Benchmark for β-Cu2HgI4

Lattice constant c. Calculations give 12.62 Å with hybrid DFT (HSE06), 12.91 Å with DFT-PBE and 12.62 Å with DFT (r2SCAN). Experiment gives 12.243 Å (diffraction).